## L12 Au3Cu, (110)-plane biaxial strain: +2%
mBEEF results
remark: doubtful: the k-mesh, or the interpolation on it, may be too coarse
N(E) within ~0.2 eV of E_F: 0.311 states/eV per atom
average Fermi velocity: 8.510 10⁵ m/s

## LiSe8 (space group C2/m, no. 12)
rVV10 results
lattice constant a: 11.27 Å
unit cell dimension b: 8.304 Å
unit-cell edge length c: 5.566 Å
density ρ: 4.465 g/cm^3
average nearest-neighbor distance ⟨d_NN⟩: 2.283 Å
β (conventional cell): 114.2 degrees

## ordered Sc0.5Al0.5N (space group R-3m, no. 166), strained +2.25% in shear between [1-100] and [11-20]
MACE-MPA-0 (machine-learned potential) results
strain energy per atom: 2.461 meV/atom
shear stress component: 3.506 GPa

## K2SnZn2Te4 (space group C2/m, no. 12)
r2SCAN meta-GGA results
lowest optical phonon frequency at Γ (imaginary shown as negative): 41.06 1/cm

## CaTl2I4 (space group C2/m, no. 12)
HSE06 hybrid DFT results
calculated electronic band gap: 3.1 eV

## HfAuZn4 (space group P6/mmm, no. 191)
r2SCAN meta-GGA results
N(E) within ~0.2 eV of E_F: 0.341 states/eV per atom
direction-averaged ω_p: 5.826 eV
intraband plasma frequency ω_p (E ∥ ab): 5.214 eV
c-axis unscreened plasma energy: 6.889 eV
(ρλ)_avg over directions: 11.60 10⁻¹⁶ Ω m²
basal-plane ρλ: 13.73 10⁻¹⁶ Ω m²

## NaO3 (space group P21), +1% uniaxial strain along [001], other dimensions held
r2SCAN meta-GGA results
remark: doubtful: the differences between the cells may be largely numerical noise or rounding; without LO-TO splitting
highest Γ-point phonon frequency: 1082 1/cm

## MgPb3O4 (space group P-43m, no. 215)
HISS results
V/N: 19 Å³/atom

## ordered GaP0.75As0.25 (space group P3m1, no. 156), (11-20)-plane biaxial strain: +0.5%
PET-MAD-S 1.6 (machine-learned potential) results
V/N: 21 Å³/atom

## BaTa2O6 (space group C2/m)
r2SCAN meta-GGA results
density ρ: 7.008 g/cm^3
average nearest-neighbor distance ⟨d_NN⟩: 1.968 Å
lattice constant a: 9.928 Å
unit cell dimension b: 3.901 Å
unit-cell edge length c: 7.872 Å
β (conventional cell): 112.3 degrees
expt.: BaTa2O6 (hexagonal, P6/mmm): density = 7.65 g/cm³ (experimental density)

## Mo3N (space group P-6m2)
RPA@r2SCAN results
ΔE_f: 0.0 eV per atom

## ordered Hf0.5Zr0.5Ag (space group P4mm, no. 99)
rev-vdW-DF2 results
V/N: 20 Å³/atom

## Y2AgAuS4 (space group Pm)
HSE06 hybrid DFT results
ΔE_f: -1.5 eV per atom

## Pd2SiGeS8 (space group P-1, no. 2)
DFT-LDA results
ΔE_f: -0.5 eV per atom

## NaTlFe2Te4 (space group C2, no. 5)
r2SCAN meta-GGA results
remark: doubtful: it relaxed to a cell whose proportions differ from the given one's by over 8%
V/N: 32 Å³/atom

## CaF2-type PtAl2, under uniaxial strain of +2.4% in the [111] direction, other dimensions fixed
rev-vdW-DF2 results
lowest optical phonon frequency at Γ (imaginary shown as negative): 212.9 1/cm

## Cs4IrO4 (space group C2/m)
r2SCAN meta-GGA results
ΔE_f: -1.3 eV per atom

## Ti3Pt2CoAl3 (space group P-62m)
r2SCAN meta-GGA results
lowest optical phonon frequency at Γ (imaginary shown as negative): 99.17 1/cm

## CeCuGe (space group P63/mmc)
HSE06 hybrid DFT results
N(E) within ~0.2 eV of E_F: 0.136 states/eV per atom
degree of spin polarisation around E_F: 46.36 %
maximum local spin moment: 1.000 Bohr magnetons
expt.: ordered moment = 1.11 μB (for Ce, 1.5 K, neutron powder diffraction)

## Na2ThAs2 (space group P-3m1, no. 164), (11-20)-plane biaxial strain: +2.4%
r2SCAN meta-GGA results
strain energy per atom: 8.304 meV/atom
direction-averaged in-plane stress σ_ip (positive for tension): 2.001 GPa

## Mg2PbGeP2As2 (space group C2, no. 5)
r2SCAN meta-GGA results
Ge–neighbour distance averaged over the 4 closest atoms: 2.387 Å
Pb–neighbour distance averaged over the 4 closest atoms: 2.664 Å

## SrTiF6 (space group R-3m, no. 166)
r2SCAN meta-GGA results
V/N: 13 Å³/atom

## IrSiGe (space group Pmn21)
r2SCAN meta-GGA results
lowest optical phonon frequency at Γ (imaginary shown as negative): 69.53 1/cm

## AlBAs2 (space group P-4m2), -1% biaxial strain in the (100) plane
PET-OMAD-S (machine-learned potential) results
strain energy per atom: 2.234 meV/atom
direction-averaged in-plane stress σ_ip (positive for tension): -2.032 GPa